First-principles data

Within PET-MAD-S 1.6 (machine-learned potential), ZnHg2Be3Te6 (P3m1) is found to have a bulk modulus K of 47 GPa.

ScGe2SbTe5 (P3m1) was studied in HSE06 hybrid DFT, where its theoretical electronic band gap equals 0.65 eV.

Al3PAs2 (I-4m2) (-1.5% strain applied along the [100] axis) was studied in PET-OMat-S (machine-learned potential), where its average volume per atom equals 22.4 Å³ per atom.

Within HSEsol, wurtzite InN (+3% (0001) biaxial strain) (remark: doubtful: the step to a band edge, which was taken from another method's bands, may not hold here) is found to have a theoretical electronic band gap of 0.40 eV. Experiment gives unstrained InN (P63mc) a band gap of 0.7 eV (approximate).

Sn3CO8 (P3m1) was studied in GGA-PBE, where its average volume per atom equals 23.2 Å³ per atom.

Within GW (G₀W₀@PBE), w-BN (P63mc) (+0.75% biaxial strain in the (0001) plane) is found to have a theoretical direct gap Eg,dir of 10.16 eV. Experimentally, BN (hexagonal layered, P63/mmc) has a smallest direct gap of 6.36 eV (film, 300 K, photocurrent excitation spectroscopy).

cubic TiBaO3 (+2% strain applied along the [001] axis) was studied in GW (G₀W₀@PBE), where its theoretical direct gap Eg,dir equals 3.166 eV. In experiments on unstrained TiBaO3 (Pm-3m), the band gap is 3.41 eV (thermal gap from high-temperature equilibrium conductivity (above 600 C), conductivity minimum vs PO2).

Within EAM (force field), Cu2AgPt (P2/m) is found to have a Voigt–Reuss–Hill shear modulus of 42.49 GPa, a Young's modulus (Voigt–Reuss–Hill average) of 114.7 GPa, a ν_VRH of 0.350, a polycrystalline P-wave velocity of 3.751 km s⁻¹, an aggregate shear-wave velocity VS of 1.802 km s⁻¹ and a ΘD (elastic) of 252.4 K.

Within r2SCAN meta-GGA, ZnO (P4_2/mnm) is found to have a theoretical electronic band gap of 1.19 eV. Measurements on ZnO (P63mc) find a band gap of 3.37 eV (powder, 10 K, photoluminescence).

Within BLYP, CoMnS (P4_2/mmc) (remark: doubtful: it includes the strain energy of another functional's geometry) is found to have a total-energy difference E − E(ordered F-43m) of 96.03 meV/atom.

Bi2Ga2Cd (Cmmm) was studied in vdW-DF2 (remark: doubtful: it includes the strain energy of another functional's geometry), where its formation energy per atom equals 0.21 eV per atom.

TaSb2VO10 (Amm2) was studied in GGA-PBE, where its theoretical direct gap Eg,dir equals 1.443 eV.

Within GGA-PBE, Ag3Cu3Sn2 (Pm) is found to have a formation energy per atom of 0.05 eV per atom.

Within GGA-PBEsol, Al2CoIr (Fm-3m) (+1% strain applied along the [111] axis) is found to have a unit cell dimension a of 5.858 Å, a crystallographic density Dx of 10.08 g/cm^3, an average nearest-neighbour interatomic distance of 2.529 Å, a minimum first-shell coordination distance d_min of Al of 2.528 Å, a longest Al bond length in the first coordination shell of 2.564 Å and a ⟨ε⊥⟩ of -0.239 %.

ordered Cd0.5Zn0.5Te (Cm) (-1.5% (001) biaxial strain) was studied in bond-order (force field), where its average volume per atom equals 30.1 Å³ per atom.

chalcopyrite BeSiN2 (-1.6% strain applied along the [001] axis) was studied in GGA-PBEsol, where its average electron effective mass equals 0.35 m_0.

A sheet of NbSnS4 was studied in GGA-PBEsol, where its electron work function equals 5.67 eV.

Cr3Mo3Si2 (R32) (+3% strain applied along the [0001] axis) was studied in GGA-PBEsol, where its ⟨ε⊥⟩ equals -0.811 %.

Within GGA-PBEsol, GeSi2 (Cm) (-0.8% strain applied along the [010] axis) is found to have a theoretical direct gap Eg,dir of 0.263 eV.

Within GGA-PBEsol, InBSb2 (P3m1) is found to have an average volume per atom of 25.2 Å³ per atom.

Within r2SCAN+rVV10, BaPb3Al2Bi2O12 (I4mm) is found to have an average volume per atom of 13.1 Å³ per atom.

Within PET-MAD-S 1.6 (machine-learned potential), ZnLi3 (I4/mmm) is found to have an average volume per atom of 16.5 Å³ per atom.

ordered TiTa0.5Nb0.5Ru2 (P4/mmm) was studied in GGA-PBEsol, where its bulk modulus K equals 250 GPa.

Within GGA-PBE, In3P2Sb (I-4m2) is found to have a formation energy per atom of -0.15 eV per atom.

andalusite (Al2SiO5) (under uniaxial strain of +4.5% in the [001] direction, other dimensions fixed) was studied in GGA-PBEsol, where its harmonic mean of the directional hole effective masses equals 3.073 m_0, its ΔE vs. the undeformed cell equals 20.74 meV/atom and its uniaxial stress (+ tensile, − compressive) equals 13.69 GPa.

Within GGA-PBEsol, a 2D sheet of BiSbTe3 (uniaxially strained in-plane by -1.5%, normal to a shortest lattice vector) is found to have a valence band maximum below the vacuum level of 5.11 eV.

Within GGA-PBEsol, ScLiS2 (R-3m) is found to have a bulk modulus K of 60 GPa.

Within GGA-PBEsol, FeSrNO2 (P4/mmm) is found to have a density of electronic states g(E) within roughly 0.2 eV on either side of the Fermi level of 0.438 states/eV per atom, a degree of spin polarisation around EF of -8.50 % and a maximum spin magnetic moment on a single atom of 2.060 μ_B.

TiSi2 (Fm-3m) was studied in SevenNet-l3i5 (machine-learned potential), where its average volume per atom equals 17.6 Å³ per atom. In the lab, TiSi2 (Fddd) shows a volume of 14.14 Å³/atom (diffraction).

Within GGA-PBEsol, CuTi (P-6m2) (-2.4% (0001) biaxial strain) (remark: without LO-TO splitting) is found to have a top zone-centre optical mode of 255 cm-1.

Within GFN1-xTB (tight binding), PtSnZr2S8 (C2/m) (+2.4% (100) biaxial strain) is found to have an average volume per atom of 20.6 Å³ per atom.

VCuI2H (P2/m) was studied in GGA-PBEsol, where its theoretical electronic band gap equals 0.00 eV.